| crystal | space group | system | experiment | method | remark | result |
|---|---|---|---|---|---|---|
| TiSi3O8 | Immm, #71 | P substitutional on O (site 2 of 3), substitution level 1/24 | - | DFT (PBEsol) | - | lattice parameter a 5.434 Å; b lattice parameter 6.043 Å; unit-cell parameter c 7.017 Å; average of the 3 shortest interatomic distances from the doping site 2.216 Å; relative variation of the volume per atom 12.97 % |
| germanium-I (001) surface | - | slab thickness 8.5 Å, H-passivated | - | DFT (PBEsol) | - | E_vac − E_CBM 3.60 eV |
| ordered Cd0.25Mg0.75O | Cm, #8 | - | - | MACE-MPA-0+D3(BJ) (machine-learned potential) | - | formation energy -2.39 eV per atom |
| Hf2ZrTi2N5 (010) surface | Imm2, #44 | 4.4 Å thick | - | r²SCAN+rVV10 | - | WF 2.95 eV |
| ordered In0.5Ga0.5S | P63mc, #186 | two-dimensional structure, layer count 1 | - | r²SCAN+D3(BJ) | - | average distance from each atom to its closest neighbor 2.430 Å; thickness between the outermost atoms 4.896 Å; lattice parameter a 3.713 Å |
| ordered Al0.5Ga0.5N | P3m1, #156 | - | - | DFT (PBEsol) | - | lattice parameter a 3.147 Å; unit-cell parameter c 15.28 Å |
| ordered W0.5Mo0.5 | P21/m, #11 | - | - | EAM (force field) | - | mean atomic volume 15.8 Å3/atom |
| ZrGeO4 (zirconium germanate) | P4/nbm, #125 | neutral native Zr interstitial, periodic cell with 24 atoms | - | HSE06@PBE | - | calculated width of the largest electronic gap close to EF 2.711 eV; calculated E_LUMO − E_HOMO 1.486 eV |
| ordered PbS0.5Se0.5 | R-3m, #166 | - | PbS0.5Se0.5 (alloy, Fm-3m): band gap = 0.33 eV (300 K) | hybrid DFT (HSE06) | - | calculated direct gap Eg,dir 0.729 eV |
| LiFe6Ge4 | R-3m | (0001) surface, 19.1 Å film | - | r²SCAN+rVV10 | - | net magnetic moment μ 1.23 μB/atom |
| germanane (germanium monohydride) | P-3m1, #164 | two-dimensional structure, layer count 1 | - | DFT (LDA) | - | calculated direct gap Eg,dir 1.257 eV |
| phenacite-type germanium nitride (0001) surface | - | 6.2 Å thick | - | PBEsol+D3 | - | calculated band gap 1.22 eV |
| InGaAlAs3 | Cm, #8 | - | - | PET-OMat-S (machine-learned potential) | - | formation energy -0.34 eV per atom |
| CeTiS2 (11-20) surface | R-3m, #166 | 5.6 Å thick | - | DFT (PBEsol) | - | surface energy 1.09 J m⁻² |
| ordered Ge1.5Si1.5N4 | P-6, #174 | neutral Si-on-Ge antisite defect, periodic cell with 28 atoms | - | HSE06@PBE | - | calculated width of the largest electronic gap close to EF 4.850 eV; calculated E_LUMO − E_HOMO 4.850 eV |
| NbS2 (niobium disulfide) | P63/mmc, #194 | neutral N interstitial, periodic cell with 24 atoms | - | PBE+D3(BJ) | - | largest host-atom relaxation distance 0.742 Å |
| SrMgSe2 | R-3m, #166 | neutral Se monovacancy, in-plane biaxial strain of -1.5%, (0001) orientation (pseudocubic {111}), 28-atom simulation cell, elemental phases as reference | - | DFT (PBEsol) | doubtful | formation energy E_f 4.22 eV |
| InGaAlP3 | P3m1, #156 | Ge substitutional on In, substitution level 1/4 | - | PBEsol+D3 | doubtful: it includes the strain energy of another functional's geometry | ΔE_sub 0.90 eV |
| VNbCN (11-20) surface | P3m1, #156 | 8.7 Å thick | - | AM05 | - | WF 3.40 eV |
| bcc tungsten (111) surface | - | 7.3 Å thick | W (bcc, Im-3m): mean surface energy = 2.8 J/m² | optB86b-vdW | doubtful: it includes the strain energy of another functional's geometry | surface energy 4.11 J m⁻² |
| AlGa5As4Sb2 | P1, #1 | - | - | DFT (PBE) | - | longitudinal acoustic velocity (polycrystalline average) 4.528 km/s; speed of sound (shear waves, polycrystal) 2.670 km/s; elastic Debye temperature θD 298.6 K |
| LiTi3S6 | P-3m1, #164 | - | - | vdW-DF-C09 | doubtful | average DOS within approximately ±0.4 eV of the Fermi level 0.348 states/eV per atom |
| MnVO4 (001) surface | P21/c, #14 | 9.8 Å thick | - | DFT (PBE) | - | average distance from each atom to its closest neighbor 1.812 Å; distance between the top and bottom atomic planes of the slab 8.962 Å; closest atom–atom distance 1.723 Å |
| ordered Sc0.5Al0.5N | P3m1, #156 | C substitutional on N (next to 3 Al and 1 Sc), substitution level 1/18 | - | DFT (PBE) | doubtful | total magnetic moment per cell 1 Bohr magnetons |